DFT results

CuIn2PSe2 (I-4m2, tetragonal) | BLYP+SOC (remark: without LO-TO splitting) | top zone-centre optical mode 279 cm-1
A-type yttrium oxide, uniaxial strain ε = +2.25% along [1-100] | BEEF-vdW | volume 14.0 Å³/atom; vs experiment: unstrained Y2O3 (Ia-3): volume 15.07 Å³/atom (298 K, diffraction)
CuNiSb (P4/nmm, tetragonal), at the lattice parameters of RhNiSb | PBEsol | phonon resistivity ρph perpendicular to c at T = 300 K 17.68 uOhm cm | ρc (phonon-limited, 300 K) 16.86 uOhm cm | e-ph coupling constant 0.372 | electronic MFP λe (T = 300 K) 6.288 nm
CaZnAsF (P4/nmm, tetragonal) | DD-RSH-CAM | theoretical Eg (direct) 2.362 eV
Ni3C (nickel carbide) (R-3c, rhombohedral), under biaxial strain of +1% in the (10-10) plane | HSEsol | density of electronic states g(E) within roughly 0.2 eV on either side of the Fermi level 0.365 states/eV per atom | strain-induced change in total energy 1.406 meV/atom | mean biaxial stress (tension positive) 2.615 GPa
infinite-layer SrCuO2, under biaxial strain of +1.6% in the (001) plane | r²SCAN | density of electronic states g(E) within roughly 0.2 eV on either side of the Fermi level 0.182 states/eV per atom | mean magnitude of the group velocity on the Fermi surface 6.695 10⁵ m/s | strain-induced change in total energy 7.451 meV/atom | mean biaxial stress (tension positive) 5.499 GPa
MnPtS4 (P-1, triclinic) | PBE0 | highest spin moment of any atom 3.486 μB
AuSn (Pm-3m) | MACE-MPA-0 (machine-learned potential) | volume 22.6 Å³/atom; vs experiment: AuSn (P63/mmc): volume 22.35 Å³/atom (diffraction)
Pd4Ni (I4/mmm, tetragonal), uniaxial strain ε = +1% along [110] | MEAM (force field) | lowest zone-center optical phonon frequency (negative if imaginary) 81.31 cm-1
CsRbP2F8 (C2) | r²SCAN (remark: without LO-TO splitting) | top zone-centre optical mode 786 cm-1
CaNi3B (P4mm, tetragonal) | LDA (VWN) | density of electronic states g(E) within roughly 0.2 eV on either side of the Fermi level 0.495 states/eV per atom
In2GaAsSb2 (P-4m2), at 4 GPa | HSE06 | volume 28.8 Å³/atom
K2GaF5 (P4/mmm, tetragonal) | HSE06 | theoretical Eg (direct) 7.952 eV
CdGa2HfO6 (P-3m1) | rVV10 | lowest zone-center optical phonon frequency (negative if imaginary) 65.68 cm-1
LaAl3 (lanthanum trialuminide) (Pmmn, orthorhombic) | PET-OMat-S (machine-learned potential) | formation enthalpy -0.41 eV/atom; vs experiment: LaAl3 (P63/mmc): formation enthalpy -176 kJ/mol (powder, direct calorimetry)
BaLuO6Br (P312, trigonal) | LDA (remark: doubtful) | ⟨ε∞⟩ 4.062 | static refractive index n(0) averaged over directions 2.015
La3Cu (P4/mmm) | r²SCAN | volume 30.6 Å³/atom
Nb2Ru (I4/mmm, tetragonal) | HSEsol | C13 164.4 GPa | C33 388.7 GPa | C44 77.45 GPa | ν_VRH 0.366 | polycrystalline longitudinal sound velocity 5.946 km/s | shear sound speed (polycrystalline) 2.735 km/s
SrCa2Al (P4/mmm) | HSE06 | K0 21 GPa
YSc2Rh3Ni6 (C2/m, monoclinic) | r²SCAN | formation enthalpy -0.42 eV/atom
Hf2ZrMoSi2 (Fmm2, orthorhombic) | PBEsol | lowest zone-center optical phonon frequency (negative if imaginary) 112.0 cm-1 | e-ph coupling constant 0.441 | electronic MFP λe (T = 300 K) 3.966 nm
YCuSi (P-62m, hexagonal) | r²SCAN | volume 18.0 Å³/atom; vs experiment: YCuSi (P63/mmc): volume 18.49 Å³/atom (diffraction)
zinc-blende BP (F-43m), -1.2% uniaxial strain along [001] | r²SCAN | strain-induced change in total energy 1.841 meV/atom | σ (uniaxial, tension positive) -4.064 GPa
LuFeNO (P4/mmm, tetragonal) | r²SCAN | magnetic moment per atom 1.00 Bohr magnetons per atom